## KBa(CO3)F (space group #187)
r2SCAN+rVV10 results
cell volume per atom: 18 Å^3/atom

## cesium perchlorate (space group #164)
DFT (r2SCAN) results
cell volume per atom: 20 Å^3/atom
experimental value: CsClO4 (F-43m): volume 21.01 Å³/atom (diffraction)

## α-lanthanum metaborate, no spin
DFT (PBE) results
cell volume per atom: 11 Å^3/atom
experimental value: LaB3O6 (C2/c): volume 10.60 Å³/atom (diffraction)

## hR6-calcium disilicide
DFT (r2SCAN) results
cell volume per atom: 22 Å^3/atom
experimental value: CaSi2 (P-3m1): volume 22.25 Å³/atom (diffraction)

## ThTe2 (space group P-3m1), no spin
r2SCAN+rVV10 results
cell volume per atom: 40 Å^3/atom

## Ga2SnTeSe2 (space group #156)
r2SCAN+rVV10 results
cell volume per atom: 29 Å^3/atom

## LiScSi2O6 (space group #15)
DFT (PBE) results
cell volume per atom: 11 Å^3/atom
experimental value: volume 11.01 Å³/atom (diffraction)

## Ca3SbN (space group Pm-3m)
DFT (r2SCAN) results
cell volume per atom: 23 Å^3/atom
experimental value: volume 22.87 Å³/atom (diffraction)

## ZrIr2Cu (space group P4/mmm)
DFT (r2SCAN) results
cell volume per atom: 15 Å^3/atom

## KLi2As (space group Pmmn)
DFT (r2SCAN) results
cell volume per atom: 23 Å^3/atom

## α-cristobalite gallium orthophosphate
r2SCAN0 results
cell volume per atom: 14 Å^3/atom
experimental value: volume 13.89 Å³/atom (diffraction)

## ThNi2Si (space group R-3m)
DFT (r2SCAN) results
cell volume per atom: 17 Å^3/atom